With DFT (r2SCAN), we obtain for Ta3Al5 [Pmmm] (+1.5% shear strain between [010] and [001]) an electronic DOS in a window of about ±0.2 eV centered on the Fermi energy of 0.446 states/eV per atom, an energy difference ΔE with respect to the unstrained lattice of 1.151 meV atom⁻¹ and a shear stress τ of 1.518 GPa.
Calculations on Mo2SSe3 [P3m1] (under biaxial strain of +2% in the (0001) plane) with r2SCAN+D3(BJ) yield a lattice strain perpendicular to the (0001) planes of -0.808 %.
With DFT (LDA), we obtain for Na3PS4 [P-421c] (at 6 GPa) an average volume per atom of 17.1 Å³ per atom. As measured, Na3PS4 (P-421c) at ambient pressure has a volume of 21.44 Å³/atom (300 K, diffraction).
With PBE+U, we obtain for InCr3O6 [R3] an a-axis length of 5.215 Å and a c of 13.97 Å.
Calculations on PbSn [R-3m] with DFT (PBE) yield a heat of formation of 0.04 eV atom⁻¹.
With TPSS, we obtain for LiV2O5 [Pnma] (remark: doubtful: it includes the strain energy of another functional's geometry) a heat of formation of -2.32 eV atom⁻¹.
With GFN1-xTB (tight binding), we obtain for Ti4ZrN5 [I4/m] (+2% (001) biaxial strain, out-of-plane dimension fixed) an energy difference ΔE with respect to the unstrained lattice of 13.43 meV atom⁻¹ and a ⟨σ∥⟩ (tension positive) of 9.529 GPa.
With DFT (PBE), we obtain for PdFe [R-3m] (moments aligned ferromagnetically) a heat of formation of 0.01 eV atom⁻¹.
With DFT (PBEsol), we obtain for V2Se5 [I4/mmm] (P = 1.5 GPa) an average volume per atom of 32.4 Å³ per atom.
With PBE+D3, we obtain for AlGa3P4 [Amm2] (P = 6 GPa) a harmonic mean of the directional hole effective masses of 0.252 mₑ.
Calculations on AgLa2Ge3Si3 [Amm2] with SevenNet-0 (machine-learned potential) (remark: without LO-TO splitting) yield a highest optical phonon frequency at Γ of 351 cm⁻¹.
Calculations on LiRu3Si2 [P6/mmm] (on the lattice of YRu3Si2) with DFT (PBEsol) yield a mean distance to the closest neighbouring atom of 2.534 Å and a mean distance between the lithium site and the 20 closest atoms of 3.286 Å.
With DFT (PBEsol), we obtain for Al2Ga5InP8 [Cm] (remark: doubtful) an electron effective mass m* of 0.17 mₑ.
With DFT (PBEsol), we obtain for CoWGe [P-62m] (-3% (10-10) biaxial strain, out-of-plane dimension fixed) a net magnetization of 0.00 Bohr magnetons per atom.
Calculations on rocksalt InN (+1.5% [001] uniaxial strain) with MACE-MPA-0 (machine-learned potential) yield an average volume per atom of 13.0 Å³ per atom. Measurements on unstrained InN (P63mc) find a volume of 15.39 Å³/atom (diffraction).
With SevenNet-0 (machine-learned potential), we obtain for RuTiCa2O6 [I4/m] a heat of formation of -2.48 eV atom⁻¹.
Calculations on InGa3PAs3 [Pmm2] (-3% uniaxial strain along [010]) with PET-OMAD-S (machine-learned potential) yield an energy difference ΔE with respect to the unstrained lattice of 6.418 meV atom⁻¹ and a uniaxial stress (+ tensile, − compressive) of -3.019 GPa.
Calculations on Zn2GaAl3O8 [Cm] (+3% uniaxial strain along [010], other dimensions held) with DFT (LDA) (remark: doubtful) yield a harmonic mean of the directional hole effective masses of 1.442 mₑ.
With r2SCAN+rVV10, we obtain for BP [Fmm2] an average volume per atom of 16.7 Å³ per atom. Experimentally, BP (F-43m) has a volume of 11.68 Å³/atom (diffraction).
Calculations on HfTiO4 [I-4m2] (-1.6% biaxial strain in the (001) plane) with DFT (PBEsol) (remark: without LO-TO splitting) yield a highest optical phonon frequency at Γ of 716 cm⁻¹.
With DFT (r2SCAN), we obtain for Al2Nb3Ti3C4 [P3m1] an average volume per atom of 13.1 Å³ per atom.
Calculations on Fe2SrAs2O8 [R-3] with DFT (r2SCAN) yield a maximum local spin moment of 3.660 μB.
Calculations on Sc4GaN5 [R-3m] with DFT (LDA) yield a density of 5.024 g/cm³, a mean distance to the closest neighbouring atom of 2.187 Å, an a-axis length of 3.117 Å, a c of 37.68 Å and a mean distance between the gallium site and the 6 closest atoms of 2.144 Å.
With DFT (PBE), we obtain for NbTaSc2N4 [P3m1] (under biaxial strain of -1.2% in the (11-20) plane) an a-axis length of 3.065 Å, a c of 20.99 Å, a density of 8.086 g/cm³, a mean distance to the closest neighbouring atom of 2.183 Å, a d_min(Sc–first shell) of 2.168 Å and a maximum distance from Sc to its first-shell neighbors of 2.251 Å.